First-principles data

monoclinic LiYO2 (space group P21/c), +2.4% biaxial strain in the (001) plane by PET-OMat-S (machine-learned potential) → elastic strain energy 7.524 meV atom⁻¹, average in-plane stress (tensile positive) 3.843 GPa
InBN2 (space group P-4m2) by GGA-PBE → harmonic average of the effective mass of holes over crystal directions 0.277 m_e, GH 109.3 GPa, isotropic Young's modulus in the Voigt–Reuss–Hill (VRH) scheme 278.3 GPa, c11 373.7 GPa, c12 69.30 GPa
GeSi₅C₆ (space group P31m) by PET-OMat-S (machine-learned potential) → mean atomic volume 10.8 Å³ per atom
Mn₂FeCo₉ (space group P4/mmm) by SevenNet-0 (machine-learned potential) → lowest zone-centre optic mode frequency (negative when imaginary) 50.79 cm-1
barium stannate (BaSnO₃) (space group Imma), -1.6% axial strain in the [001] direction by PET-MAD-S 1.6+D3(BJ) (machine-learned potential) → mean atomic volume 13.8 Å³ per atom [measured: unstrained BaSnO3 (Pm-3m): volume 13.87 Å³/atom (diffraction)]
Hf₂TiO₆ (space group Immm) by SevenNet-0 (machine-learned potential) (remark: without LO-TO splitting) → maximum zone-center phonon frequency (no LO-TO splitting) 658 cm-1
LiCaP (space group P6̄2m) by GW (G0W0@PBE) → calculated bandgap energy 2.55 eV
Ca₂SeSO₆ (space group Pmn2₁), (001) in-plane biaxial strain of +3.6% by HSE06@PBE → calculated Eg (direct) 5.866 eV
RuNbN₂ (space group P4/mmm) by SevenNet-l3i5 (machine-learned potential) (remark: without LO-TO splitting) → maximum zone-center phonon frequency (no LO-TO splitting) 300 cm-1
Ba₄CrO₆ (space group R3̄c) by PBE+U → lattice parameter a 10.21 angstrom, unit-cell parameter c 12.83 angstrom
HfMoS₂Te₂ (space group P3m1), (0001) in-plane biaxial strain of -0.8% by GGA-PBEsol → DOS near EF (about ±0.2 eV) 0.427 states/eV per atom
K₃YNi₂O₆ (space group Pnnm) by PBE+U → mean atomic volume 18.7 Å³ per atom